1. Ti3Ir [Fm-3m]: r2SCAN meta-GGA ⟨q_Bader⟩(Ti) 1.07 e, ⟨q_Bader⟩(Ir) -3.22 e
2. NaPb2MoF8 [P2/m]: r2SCAN+U electron effective mass 0.94 mₑ
3. ScAuZn11 [C2/m]: r2SCAN meta-GGA worst-axis ρ_0λ 16.5 ×10⁻¹⁶ Ω m²
4. Rb3Pb2SnCl9 [P-3m1]: r2SCAN+rVV10 shifted to the HSE06 gap refractive index extrapolated to infinite wavelength 1.97, electronic part of the relative permittivity (ε_el) 3.88, index of refraction n for 589 nm light 2.23, Δn(λ → ∞) 0.002, 589 nm birefringence 0.034, direct absorption edge (α = 1 μm⁻¹) 2.16 eV
5. LuFe2 [P63/mmc]: r2SCAN meta-GGA average interband contribution to Im(ε) in the 800–2500 nm range 38
6. RuC3O3Br2 [C2/m]: r2SCAN+rVV10 shear modulus 5.9 GPa, Young's modulus (Y) 15.3 GPa, Poisson's coefficient ν 0.30, crystallographic density D_x 3.37 g cm⁻³, bulk modulus of elasticity 13.0 GPa, universal anisotropy index A^U 0.89
7. Tl2CuAuCl6 [I4/mmm]: r2SCAN+rVV10 E above hull 6 meV/atom, atomization energy per atom 2.94 eV/atom, crystallographic density D_x 5.91 g cm⁻³, formation energy with SOC -0.849 eV/atom
8. V5W5Mo2 [C2/m]: r2SCAN meta-GGA E_form -0.1 eV/atom
9. Cs2ScGaS4 [Fddd]: r2SCAN+rVV10 S 3p orbital occupancy per atom 4.8, barycentre of the filled part of the S 3p band referenced to the valence band edge E_v -1.36 eV
10. Mn9Te8 [P1]: r2SCAN+rVV10 density of states effective mass for electrons 3.1 mₑ, conduction band effective density of states N_c at room temperature 1.4e+20 per cm³, spacing of the two lowest conduction bands in the spin channel of the CBM 0.01 eV, effective mass of a hole (m*_h) 0.47 mₑ, m_dh* 0.94 mₑ, valence band effective density of states N_v at room temperature 2.3e+19 per cm³
11. TlCdAsBr6 [P312]: r2SCAN+rVV10 minimum As–Br interatomic distance 2.66 Å, minimum Cd–Br interatomic distance 2.77 Å, minimum Tl–Br interatomic distance 3.23 Å
12. Ti2Ta2Pt [I4/mmm]: r2SCAN meta-GGA main component V_zz of the EFG tensor at Ti 0.62 ×10²¹ V/m², Ti-site field-gradient asymmetry parameter 0.00, magnitude of the Ti quadrupole coupling constant 3.73 MHz, highest-frequency Ti NQR line 0.798 MHz, main component V_zz of the EFG tensor at Ta 14.5 ×10²¹ V/m², Ta-site field-gradient asymmetry parameter 0.00
13. BaRh2Si2 [P21/c]: r2SCAN meta-GGA elastic stiffness constant C11 178 GPa, elastic stiffness constant C12 91.3 GPa, elastic stiffness constant C13 80.4 GPa, elastic stiffness constant C22 134 GPa, elastic stiffness constant C23 92.5 GPa, elastic stiffness constant C33 158 GPa
14. NiMn3Sn2(PO4)6 [P1]: r2SCAN+U Sn 5p orbital occupancy per atom 0.9, barycentre of the filled part of the Sn 5p band referenced to the valence band edge E_v -7.28 eV, P 3p orbital occupancy per atom 1.1, barycentre of the filled part of the P 3p band referenced to the valence band edge E_v -6.53 eV, O 2p orbital occupancy per atom 5.1, barycentre of the filled part of the O 2p band referenced to the valence band edge E_v -4.44 eV
15. NaGdOSe [I-4m2]: r2SCAN meta-GGA cell volume per atom 21 Å^3/atom
16. WRu4Al3 [I4/mmm]: r2SCAN meta-GGA N(E_F) 0.26 per eV per atom
17. VF4 [Pbam]: r2SCAN+U+rVV10 c-axis hole effective mass 2.8 mₑ
18. MnAu4Zn5 [P4/mmm]: r2SCAN meta-GGA cell volume per atom 15 Å^3/atom
19. Ti4Zn3Al2 [C2/m]: r2SCAN meta-GGA theoretical VBM–CBM gap 0.0 eV
20. Ta4FeAs [P4/mcc]: r2SCAN meta-GGA As 4p orbital occupancy per atom 3.6, centre of gravity of the occupied As 4p states with respect to the Fermi energy -5.33 eV
21. Ca2Pd5Sb2 [P4/mmm]: r2SCAN meta-GGA mean Bader atomic volume of calcium 13.8 Å³, mean Bader atomic volume of palladium 21.4 Å³, mean Bader atomic volume of antimony 24.9 Å³
22. YMg5Pt2 [Immm]: r2SCAN meta-GGA N(E_F) 0.45 per eV per atom
23. Ti2FeNiPt2Ga2 [P-4m2]: r2SCAN meta-GGA Ti 3d partial density of states at the Fermi level per eV per Ti atom 0.65, Fe 3d partial density of states at the Fermi level per eV per Fe atom 0.56, Ni 3d partial density of states at the Fermi level per eV per Ni atom 0.70, Pt 5d partial density of states at the Fermi level per eV per Pt atom 0.25, Ga 4s partial density of states at the Fermi level per eV per Ga atom 0.027, Ga 4p partial density of states at the Fermi level per eV per Ga atom 0.23
24. GdVO4 [I41/amd]: r2SCAN meta-GGA bulk modulus K 134 GPa; vs measured: bulk modulus = 114.6 GPa (powder, ultrasonic measurements)
25. K2CuVTe4 [Fddd]: r2SCAN+rVV10 Te 5s orbital occupancy per atom 1.8, barycentre of the filled part of the Te 5s band referenced to the valence band edge E_v -10.69 eV, Te 5p orbital occupancy per atom 4.7, barycentre of the filled part of the Te 5p band referenced to the valence band edge E_v -2.18 eV
26. Ra2La2MgTi3O12 [R-3m]: r2SCAN shifted to the HSE06 gap direct absorption edge (α = 1 μm⁻¹) 3.97 eV, theoretical energy difference ΔE (absorption onset minus band gap) 0.05 eV, direct absorption edge (α = 10 μm⁻¹) 4.27 eV, absorption coefficient at 589 nm from direct transitions 0.00 per μm, ideal solar cell efficiency for a 0.5 μm thick absorber with direct absorption only 0.0 %
27. beta-CsCoO2: r2SCAN+U mean Bader atomic volume of cesium 34.2 Å³, mean Bader atomic volume of cobalt 9.8 Å³, mean Bader atomic volume of oxygen 16.7 Å³
28. CrPd9Ga2 [P4/mmm]: r2SCAN meta-GGA E_form -0.4 eV/atom
29. BaTeO3 [P21/c]: r2SCAN meta-GGA E_form -2.1 eV/atom
30. BaSrF4 [P4/mmm]: r2SCAN meta-GGA electron effective mass 0.60 mₑ
31. CoNi2Al3 [P4/mmm]: r2SCAN meta-GGA N(E_F) 0.34 per eV per atom
32. SrZnTeO5 [C2/c]: HSE06 hybrid DFT theoretical VBM–CBM gap 3.7 eV